First-principles data

formula & space group & system & theory & result & experiment \\
\hline
Rb2Cd(SeO3)2 & R-3m & - & HSE06 hybrid DFT & theoretical E$_g$ 5.30 eV & band gap = 4.75 eV (powder, UV-vis diffuse reflectance) \\
alpha-cristobalite SiO$_2$ & P4$_1$2$_1$2, No. 92 & - & r2SCAN meta-GGA & electron effective mass m* 0.54 m_0 & SiO2 (amorphous): electron mass = 0.5 m_e (film, tunnelling effective mass, thermally grown thin oxide, Fowler-Nordheim tunnelling) \\
layered RhLiO$_2$ & - & temperature: 300 & Boltzmann equation in PBEsol & mean κ$_L$ at room temperature (BTE, PBEsol) 5.71 W m-1 K-1 & - \\
IrSc$_7$Cl$_{12}$ & R$\bar{3}$, No. 148 & - & HSE06 hybrid DFT & theoretical E$_g$ 0.33 eV & - \\
phase III KNO$_3$ & - & - & the Bethe-Salpeter equation (on r²SCAN's bands) & BSE binding energy of the lowest singlet exciton 4.153 eV; E(first bright exciton) − E(S$_1$) 3120 meV; E(first non-dark singlet) − E(S$_1$) 1835 meV; E(S$_1$) − E(T$_1$) 412.3 meV & - \\
CdNaAs & Pnma, No. 62 & - & HSE06+D3 & atomic volume 21.2 Å^3/atom & volume = 22.71 Å³/atom (diffraction) \\
Zr2Te3Cl8 & C2 & - & HSE06+D3 & formation enthalpy -1.48 eV per atom & - \\
Zn$_6$La$_2$Ge$_3$ & P$\bar{6}$2m, No. 189 & - & r2SCAN meta-GGA & frequency of the highest optical mode at q = 0 neglecting LO–TO splitting 243 cm^-1; lowest optical phonon frequency 63 cm^-1; vibrational frequency of lanthanum moving in phase with its own copies 113 cm^-1 & - \\